Computed values

1. Au<sub>3</sub>In<sub>2</sub>Bi [C2/m], (010)-oriented surface, 8.1 Å thin film: DFT (PBE) surface energy γ 0.26 J m⁻²
2. HfTa3WC5 [Cm], neutral C vacancy (site 3 of 5), 30-atom cell, from the pure elements: SevenNet-0 (machine-learned potential) formation enthalpy 0.65 eV
3. antimony trisulfide [Pnma]: MACE-MPA-0+D3(BJ) (machine-learned potential) mean atomic volume 24.0 Å³ per atom; vs lab value: volume = 24.36 Å³/atom (diffraction)
4. tungsten phosphide [I4<sub>1</sub>md]: optB88-vdW DOS within ~0.4 eV of E<sub>F</sub> 0.498 states/eV per atom
5. Cs<sub>2</sub>RbI<sub>3</sub> [I4/mmm], (110)-oriented surface, 15.1 Å thin film: PBE+D3 theoretical band gap 3.81 eV
6. PtNiSi2 [Pmn21], Al substituting for Ni, 1 in 8: r2SCAN meta-GGA (remark: doubtful: it includes the strain energy of another functional's geometry) energy of substitution 1.74 eV
7. galena (lead sulfide) [Fm-3m], (001)-oriented surface, 6.0 Å thin film: DFT (PBE) EA 2.83 eV; vs lab value: PbS (Fm-3m): electron affinity = 4.6 eV (300 K)
8. Mg2HgZnO4 [Amm2]: r2SCAN meta-GGA a 3.308 angstrom, cell parameter along the b axis 7.863 angstrom, cell parameter along the c axis 8.429 angstrom, mass density 5.734 g/cc, average nearest-neighbor distance ⟨d<sub>NN</sub>⟩ 1.990 angstrom, shortest interatomic distance 1.939 angstrom